DFT results

We ran r2SCAN+D3(BJ) on rhombohedral bismuth telluride (R$\bar{3}$m, no. 166) (uniaxial [1$\bar{1}$00] strain of -1.2%) and found that its strain energy E$_s$ is 0.803 meV/atom and its σ (uniaxial, tension positive) is -0.610 GPa.
When Ba$_3$NbSn$_2$O$_9$ (P$\bar{3}$m1, no. 164) is calculated with HISS, the cell volume per atom is 14.3 Å3/atom.
We ran GAM on YLuSbTe (C2/m, no. 12) and found that its cell volume per atom is 30.0 Å3/atom.
When InCdBiBr$_2$Cl$_4$ (C2, no. 5) is calculated with DFT-PBEsol, the formation energy from the elements is -0.98 eV per atom.
When V5Mo2 (I4/mmm) (at 10 GPa) is calculated with DFT-HSE06, the density of states N(E) averaged over approximately E$_F$ ± 0.2 eV is 0.868 states/eV per atom.
When PdAuZn (Cm, no. 8) (-0.75% equibiaxial strain in (001)) is calculated with DFT-HSE06, the calculated energy band gap is 0.00 eV.
When BaNaAuF$_6$ (C2, no. 5) is calculated with HSE03, the calculated energy band gap is 3.73 eV.
We ran PET-MAD-S 1.6 (machine-learned potential) on ZrCu2Zn (Fm-3m) and found that its frequency of the lowest Γ-point optical mode (negative values denote imaginary frequencies) is 139.8 cm-1.
When ordered Rb$_{0.5}$K$_{0.5}$AuSe$_{0.5}$S$_{0.5}$ (Amm2, no. 38) is calculated with r2SCAN+D3(BJ)-ATM, the mean electronic dielectric constant ε$_∞$ is 4.349 and the direction-averaged n(0) is 2.085.
When ordered SrHf$_{0.5}$Zr$_{0.5}$P$_2$ (P2/m, no. 10) is calculated with MACE-MPA-0 (machine-learned potential), the cell volume per atom is 23.0 Å3/atom.
We ran DFT (LDA) on 2H-tungsten diselenide and found that its cell volume per atom is 19.5 Å3/atom. In experiments on WSe2 (P63/mmc), the volume is 20.15 Å³/atom (diffraction).
We ran DFT-r2SCAN on ordered Cd$_{0.5}$Zn$_{0.5}$S$_{0.25}$Se$_{0.75}$ (P3m1, no. 156) and found that its calculated energy band gap is 1.38 eV.
We ran PET-MAD-S 1.6 (machine-learned potential) on Pb$_3$GeS$_4$ (R$\bar{3}$m, no. 166) and found that its formation energy from the elements is -0.55 eV per atom.
We ran DSH on aluminum tantalate (F$\bar{4}$3m, no. 216) (in the GaTaO$_4$ lattice) and found that its calculated energy band gap is 9.46 eV.
When Sc$_4$TiC$_4$ (I4/m, no. 87) is calculated with MACE-MPA-0 (machine-learned potential), the arithmetic mean of the Voigt and Reuss shear moduli is 83.49 GPa, the Hill-averaged Young's modulus is 206.7 GPa, the second-order elastic constant C$_{11}$ is 239.5 GPa, the second-order elastic constant C$_{12}$ is 62.02 GPa, the second-order elastic constant C$_{13}$ is 76.30 GPa and the second-order elastic constant C$_{33}$ is 280.0 GPa.
We ran r2SCAN+D3(BJ)-ATM on CsAcSeTe (R3m, no. 160) (uniaxial [0001] strain of -1.6%) and found that its cell volume per atom is 41.7 Å3/atom.
We ran PBEsol+D3 on SiSSe (Ima2, no. 46) (+2% equibiaxial strain in (010)) (remark: doubtful: it relaxed to a cell whose proportions differ from the given one's by over 8%) and found that its cell volume per atom is 24.9 Å3/atom.
When TaIr (Cmmm, no. 65) (in the VIr lattice) is calculated with DFT-r2SCAN (remark: without LO-TO splitting), the highest Γ-point phonon frequency is 271 cm-1.
We ran optPBE-vdW on Ba₂HFI₂ (P4̄m2) (-0.8% axial strain in the [110] direction) and found that its cell volume per atom is 29.5 Å3/atom.
When Mg$_3$SSe$_2$ (Immm, no. 71) is calculated with GW (G₀W₀@r2SCAN), the calculated direct band gap is 3.474 eV.
We ran DFT-PBEsol on Y$_3$RuZn$_2$ (P4/mmm, no. 123) and found that its compression modulus is 81 GPa.
We ran DFT-PBEsol on NaCa$_2$AlS$_4$ (I$\bar{4}$2m, no. 121) and found that its static k value is 9.3.
When ordered Sc$_{0.5}$Al$_{0.5}$N (Pmc2$_1$, no. 26) (uniaxial [010] strain of +0.75%) is calculated with TM, the cell volume per atom is 11.9 Å3/atom.
When ordered In$_{0.5}$Al$_{0.5}$P$_{0.25}$As$_{0.75}$ (R3m, no. 160) is calculated with vdW-DF-C09, the cell volume per atom is 25.3 Å3/atom.
When lithium thiogallate (P$\bar{4}$m2, no. 115) (in the LiInS$_2$ lattice) is calculated with DFT-HSE06, the calculated energy band gap is 2.65 eV. In the lab, LiGaS2 (Pna21) shows an optical gap of 4.02 eV (at 80 K, from a Tauc plot of absorption, on a single crystal).
We ran DFT-PBEsol on K$_3$AgC$_4$N$_4$ (R3c, no. 161) and found that its calculated direct band gap is 4.516 eV.
When scandium niobate (Cmc2$_1$, no. 36) (+0.8% equibiaxial strain in (001)) is calculated with DFT-PBEsol (remark: without LO-TO splitting), the highest Γ-point phonon frequency is 937 cm-1.
When LiCuGa$_2$Se$_2$S$_2$ (C2, no. 5) (-1.2% equibiaxial strain in (010)) is calculated with PET-OMat-S+D3(BJ) (machine-learned potential), the frequency of the lowest Γ-point optical mode (negative values denote imaginary frequencies) is 66.51 cm-1.
We ran DFT-HSE06 on LaAgMg$_5$ (P4/mmm, no. 123) and found that its calculated energy band gap is 0.00 eV.
When orthorhombic Cu2GeSe3 (Imm2) is calculated with HISS (remark: doubtful), the calculated direct band gap is 0.341 eV. As measured, it has a band gap of 0.78 eV (direct).
We ran DFT-PBEsol on In2AgZn (Pm) (on the lattice of Au2AgZn) and found that its density of states N(E) averaged over approximately E$_F$ ± 0.2 eV is 0.327 states/eV per atom, its ⟨v$_F$⟩ is 10.94 10⁵ m/s, its Drude plasma energy ħω_p averaged over directions is 9.833 eV and its direction-averaged ρλ is 7.067 10⁻¹⁶ Ω m².
We ran DFT-PBEsol on LaIr$_3$Rh$_2$ (P6/mmm, no. 191) and found that its compression modulus is 229 GPa.